Computed values

Compound  Space group  System  Functional  Result  experiment
trigonal SbAlPAs  P3m1, No. 156  -  DFT-PBEsol  density ρ 3.950 g/cm3; avg. NN distance rNN 2.486 Å; cell parameter a 3.879 Å; lattice parameter c 8.215 Å; avg. NN distance at the Sb site (4 neighbors) 2.896 Å  -
tetragonal YNbO4  P-42_1m, No. 113  -  DFT-PBEsol  density ρ 5.244 g/cm3; avg. NN distance rNN 2.004 Å; cell parameter a 4.868 Å; lattice parameter c 6.570 Å; avg. NN distance at the Y site (6 neighbors) 2.240 Å  YNbO4 (C2/c): density = 5.52 g/cm³
Rb2IBr  P4/mmm  -  DFT-PBE  density ρ 3.816 g/cm3; avg. NN distance rNN 3.736 Å; cell parameter a 4.347 Å; lattice parameter c 8.699 Å; avg. NN distance at the Rb site (14 neighbors) 4.016 Å  -
tetragonal NbCu  P4/mmm, No. 123  -  DFT-PBE  density ρ 8.621 g/cm3; avg. NN distance rNN 2.760 Å; cell parameter a 2.760 Å; lattice parameter c 3.955 Å; avg. NN distance at the Nb site (12 neighbors) 2.772 Å  -
monoclinic Co4NiIrCu2  P2/m, No. 10  -  DFT-PBEsol  density ρ 11.33 g/cm3; avg. NN distance rNN 2.480 Å; cell parameter a 4.321 Å; unit cell dimension b 2.533 Å; lattice parameter c 8.356 Å; interaxial angle β in the conventional cell 100.6 deg  -
hexagonal BaHfS3  P6_3/mmc, No. 194  -  DFT-PBE  density ρ 5.328 g/cm3; avg. NN distance rNN 2.728 Å; cell parameter a 6.916 Å; lattice parameter c 6.200 Å; avg. NN distance at the Hf site (6 neighbors) 2.545 Å  -
trigonal Hg3Te2S  P-3m1, No. 164  -  DFT-r2SCAN  density ρ 9.508 g/cm3; avg. NN distance rNN 2.924 Å; cell parameter a 4.171 Å; lattice parameter c 10.31 Å; avg. NN distance at the Hg site (6 neighbors) 2.961 Å  -
rhombohedral Cd  R-3m, No. 166  -  DFT-r2SCAN  density ρ 8.513 g/cm3; avg. NN distance rNN 3.036 Å; cell parameter a 3.261 Å; lattice parameter c 7.144 Å; minimum nearest-neighbour distance for Cd 3.036 Å  Cd (distorted hexagonal, P63/mmc): density = 8.65 g/cm³
monoclinic VNb2N3  C2/m, No. 12  -  DFT-r2SCAN  density ρ 7.609 g/cm3; avg. NN distance rNN 2.091 Å; cell parameter a 13.21 Å; unit cell dimension b 3.052 Å; lattice parameter c 6.181 Å; interaxial angle β in the conventional cell 102.5 deg  -
hexagonal WTiS2Te2  P-6m2, No. 187  -  rev-vdW-DF2  density ρ 7.073 g/cm3; avg. NN distance rNN 2.610 Å; cell parameter a 3.304 Å; lattice parameter c 13.69 Å; avg. NN distance at the Ti site (6 neighbors) 2.772 Å  -
rhombohedral TaSe2  R-3m, No. 166  -  PBE+D3(BJ)  density ρ 8.735 g/cm3; avg. NN distance rNN 2.596 Å; cell parameter a 3.431 Å; lattice parameter c 18.95 Å; minimum nearest-neighbour distance for Ta 2.596 Å  density = 8.593 g/cm³ (CdCl2 type, powder, X-ray density), a = 3.428, c = 19.1 Å (3R, phase reported at Ta excess x 0.03-0.25)
monoclinic W3NbSe2Te6  Pm, No. 6  -  r2SCAN+D3(BJ)  density ρ 8.698 g/cm3; avg. NN distance rNN 2.679 Å; cell parameter a 6.289 Å; unit cell dimension b 3.446 Å; lattice parameter c 13.86 Å; interaxial angle β in the conventional cell 94.73 deg  -
orthorhombic ordered AlSb0.25As0.75  Pmm2, No. 25  -  DFT-PBEsol  density ρ 3.865 g/cm3; avg. NN distance rNN 2.487 Å; cell parameter a 4.102 Å; unit cell dimension b 8.213 Å; lattice parameter c 5.796 Å; avg. NN distance at the Sb site (4 neighbors) 2.628 Å  -
Hf2Sn2PI  P4mm  -  DFT-PBE  density ρ 9.122 g/cm3; avg. NN distance rNN 2.885 Å; cell parameter a 4.017 Å; lattice parameter c 8.486 Å; avg. NN distance at the Sn site (8 neighbors) 2.954 Å  -
wurtzite InP  P6_3mc, No. 186  -  DFT-PBE  density ρ 4.605 g/cm3; avg. NN distance rNN 2.573 Å; cell parameter a 4.198 Å; lattice parameter c 6.889 Å; minimum nearest-neighbour distance for In 2.573 Å  InP (P63mc): a = 4.142, c = 6.801 Å (nanostructure, X-ray diffraction); InP (zinc-blende, F-43m): density = 4.791 g/cm³ (300 K, X-ray density from lattice constant)
orthorhombic CoSi  Pnma, No. 62  -  DFT-PBEsol  density ρ 6.408 g/cm3; avg. NN distance rNN 2.257 Å; cell parameter a 5.281 Å; unit cell dimension b 2.871 Å; lattice parameter c 5.950 Å; minimum nearest-neighbour distance for Co 2.257 Å  CoSi (P213): density = 6.58 g/cm³
hexagonal ordered W0.5Mo0.5Se2  P-6m2, No. 187  -  PBE+D3(BJ)  density ρ 8.320 g/cm3; avg. NN distance rNN 2.532 Å; cell parameter a 3.280 Å; lattice parameter c 12.76 Å; avg. NN distance at the W site (6 neighbors) 2.536 Å  -
Ba6GeN2Te  P-6m2  -  DFT-PBE  density ρ 5.234 g/cm3; avg. NN distance rNN 2.907 Å; cell parameter a 7.589 Å; lattice parameter c 6.693 Å; avg. NN distance at the Ge site (12 neighbors) 3.914 Å  -
B2 CsCl  -  +0.75% biaxial strain in the (110) plane  DFT-PBE  density ρ 3.724 g/cm3; avg. NN distance rNN 3.637 Å; min. Cl–1NN distance 3.637 Å; distance from chlorine to the furthest atom in its first coordination sphere 3.670 Å; ε⊥ (normal to the (110) plane) -0.607 %  unstrained CsCl (CsCl structure, Pm-3m): density = 3.988 g/cm³ (298 K, X-ray density, X-ray diffraction)
BaHgPbSe3  P-6  -  DFT-PBE  density ρ 5.048 g/cm3; avg. NN distance rNN 2.945 Å; cell parameter a 7.623 Å; lattice parameter c 5.112 Å; avg. NN distance at the Ba site (6 neighbors) 3.303 Å  -
cubic YGa3  Pm-3m, No. 221  -  DFT-PBE  density ρ 6.304 g/cm3; avg. NN distance rNN 3.028 Å; cell parameter a 4.282 Å; avg. NN distance at the Y site (12 neighbors) 3.028 Å  -
GaAl5P5Sb  Cm  -  DFT-PBE  density ρ 2.998 g/cm3; avg. NN distance rNN 2.404 Å; cell parameter a 17.30 Å; unit cell dimension b 3.976 Å; lattice parameter c 7.961 Å; interaxial angle β in the conventional cell 103.2 deg  -
In2GaAl3N3As3  Cm  -  DFT-r2SCAN  density ρ 4.978 g/cm3; avg. NN distance rNN 2.081 Å; cell parameter a 6.412 Å; unit cell dimension b 11.13 Å; lattice parameter c 6.411 Å; interaxial angle β in the conventional cell 109.4 deg  -
trigonal ordered HgS0.25Se0.5Te0.25  P3m1, No. 156  -  DFT-PBEsol  density ρ 7.929 g/cm3; avg. NN distance rNN 2.635 Å; cell parameter a 4.354 Å; lattice parameter c 14.29 Å; avg. NN distance at the Hg site (4 neighbors) 2.674 Å  -